DFT results

| Crystal | Symmetry | System | Method | Remark | Result | experiment |
|---|---|---|---|---|---|---|
| Mg$_8$Cu$_2$AlZn | P422, tetragonal | uniaxial strain ∥ [001]: +1%, transverse dimensions constant | DFT-PBEsol | - | calculated band gap E$_g$ 0.0 eV | - |
| Fe$_6$Ga$_2$C | P4/mmm, tetragonal | - | DFT-r2SCAN | - | mean density of states in a window of roughly ±0.2 eV centred on E$_F$ 0.599 states/eV per atom; spin polarization around the Fermi energy -31.21 %; maximum site-projected spin moment 2.755 Bohr magnetons | - |
| Hf$_2$Zr$_2$CN$_3$ | Pmmm, orthorhombic | - | DFT-PBEsol | - | bulk modulus K 268 GPa | - |
| Sc$_2$N | I4$_1$/amd, tetragonal | - | DFT-PBEsol | - | electrical resistivity at 300 K 75 micro-ohm cm | - |
| Na$_2$ThP$_2$ | P$\bar{3}$m1, trigonal | - | RS-DDH | - | calculated band gap E$_g$ 2.1 eV | - |
| MnSnF6 | Fm-3m | - | DFT-PBEsol | not the ground state | Hill-averaged Poisson ratio 0.339; v$_L$ (polycrystal) 5.704 km s⁻¹; isotropic aggregate V$_S$ 2.817 km s⁻¹; Debye temperature derived from elastic moduli 368.2 K | - |
| trigonal Se | P3$_1$21, trigonal | biaxial ε$_∥$ = -0.8%, (11$\bar{2}$0) plane | PBEsol+D3 | doubtful: it relaxed to a cell whose proportions differ from the given one's by over 8% | energy relative to the unstrained structure 1.034 meV per atom; mean in-plane stress σ$_∥$ (positive = tensile) -0.820 GPa | - |
| MgCd3Hg2S6 | P3m1 | - | PET-OMAD-S (machine-learned potential) | - | modulus of rigidity (Hill average) 15.31 GPa; Young's modulus E in the Hill approximation 42.28 GPa; stiffness matrix element C11 80.82 GPa; stiffness matrix element C12 52.71 GPa; stiffness matrix element C13 43.37 GPa; stiffness matrix element C33 90.19 GPa | - |
| PtAu | R$\bar{3}$m, rhombohedral | - | MS2 | - | calculated band gap E$_g$ 0.0 eV | Au0.5Pt0.5 (alloy): band gap = 0 eV (metallic, no gap) |
| yavapaiite-type BaGeP$_2$O$_8$ | - | - | B1WC | - | calculated band gap E$_g$ 6.3 eV | - |
| LaScO$_3$ | P2$_1$/m, monoclinic | - | DFT-r2SCAN | - | V/N 16 Å³ per atom | LaScO3 (Pnma): volume = 13.31 Å³/atom (diffraction) |
| Pb2Mg2STe2Se | Amm2 | - | DFT-HSE06 | - | V/N 29 Å³ per atom | - |
| MgAu$_2$ZnSn | P3m1, trigonal | - | DFT-PBEsol | - | lowest ω$_{opt}$(Γ) (< 0 if imaginary) 39.26 1/cm | - |
| Ca2RhCuGa | Imm2 | - | r2SCAN+SOC | - | formation energy from the elements -0.5 eV per atom | - |
| SrZnSi$_3$ | I4mm, tetragonal | - | DFT-r2SCAN | - | mean density of states in a window of roughly ±0.2 eV centred on E$_F$ 0.279 states/eV per atom; directionally averaged bare plasma frequency 6.519 eV; intraband plasma energy for polarisation parallel to the basal plane 7.820 eV; c-axis unscreened plasma energy 2.284 eV; ρ × λ (directional average) 12.95 10⁻¹⁶ Ω m²; in-plane ρλ product 9.242 10⁻¹⁶ Ω m² | - |
| W2Ni4Al3Ge3 | I4/mmm | - | PBEsol+DMFT | - | maximum dynamically screened moment of a d shell in the paramagnetic state 0.028 Bohr magnetons; largest instantaneous d-shell moment m$_{inst}$ 0.940 Bohr magnetons; mass enhancement m*/m 1.066 | - |
| HfPbK2Te4 | P2/m, No. 10 | - | BEEF-vdW | - | V/N 37 Å³ per atom | - |
| TiAg3 | P63/mmc | -1% biaxial strain in the (0001) plane | MACE-MPA-0 (machine-learned potential) | - | V/N 17 Å³ per atom | - |
| Ti$_2$Pt | I4/mmm, tetragonal | - | EAM (force field) | - | V/N 17 Å³ per atom | - |
| Sn$_7$Pb | P$\bar{4}$3m, cubic | - | DFT-r2SCAN | - | formation energy from the elements 0.0 eV per atom | - |
| Ti$_3$Ag | Pm$\bar{3}$n, cubic | biaxial ε$_∥$ = -1%, (001) plane | r2SCAN+SOC | - | calculated band gap E$_g$ 0.0 eV | - |
| ε-Bi$_2$O$_3$ | - | - | DFT-r2SCAN | - | lowest ω$_{opt}$(Γ) (< 0 if imaginary) 32.09 1/cm; orientationally averaged electronic relative permittivity ε$_r$,∞ 5.128; long-wavelength index of refraction (isotropic average) 2.265 | Bi2O3 (cubic): refractive index = 2.42 (at 589 nm) |
| CsAlBiH | P3m1, trigonal | - | DFT-r2SCAN | - | formation energy from the elements -0.4 eV per atom | - |
| CsScCdF$_6$ | P312, trigonal | - | GAM | doubtful | hole effective mass (harmonic mean over directions) 4.911 m0 | - |
| Zn$_4$Si | I$\bar{4}$2m, tetragonal | - | DFT-HSE06 | - | mean density of states in a window of roughly ±0.2 eV centred on E$_F$ 0.247 states/eV per atom | - |
| Cd$_7$SeTe$_6$ | R3m, rhombohedral | - | PET-OMAD-S (machine-learned potential) | - | bulk modulus K 41 GPa | - |
| LaAgIn3 | I4mm | - | DFT-PBEsol | - | stiffness matrix element C33 108.5 GPa; stiffness matrix element C44 33.86 GPa; directionally averaged bare plasma frequency 3.492 eV; intraband plasma energy for polarisation parallel to the basal plane 4.054 eV; c-axis unscreened plasma energy 1.927 eV; ρ × λ (directional average) 31.01 10⁻¹⁶ Ω m² | - |
| Mg$_4$CdS$_5$ | I$\bar{4}$m2, tetragonal | - | DFT-PBEsol | - | hole effective mass (harmonic mean over directions) 0.746 m0; modulus of rigidity (Hill average) 17.97 GPa; Young's modulus E in the Hill approximation 48.89 GPa; stiffness matrix element C11 89.12 GPa; stiffness matrix element C12 35.08 GPa | - |
| c-Zr3N4 | I-43d | -2% biaxial strain in the (001) plane | DFT-PBEsol | - | calculated band gap E$_g$ 0.7 eV | unstrained Zr3N4 (cubic (c-Zr3N4), I-43d): band gap = 1.6 eV |
| c-BN | - | biaxial ε$_∥$ = -0.5%, (111) plane | DD-RSH-CAM | - | calculated direct gap E$_g$,dir 11.74 eV | BN (hexagonal (h-BN), P63/mmc): smallest direct gap = 6.45 eV (film, doped, 300 K, photocurrent excitation spectroscopy) |
| GaGe$_2$Bi | I$\bar{4}$2d, tetragonal | - | DFT-HSE06 | - | mean density of states in a window of roughly ±0.2 eV centred on E$_F$ 0.032 states/eV per atom | - |
| Co$_2$FeGa | P4/mmm, tetragonal | cell parameters taken from Co$_2$FeAl | DFT-PBEsol | - | magnetization M 1.2 μB per atom | unstrained Co2FeGa (Heusler): saturation moment per atom = 1.26 μB |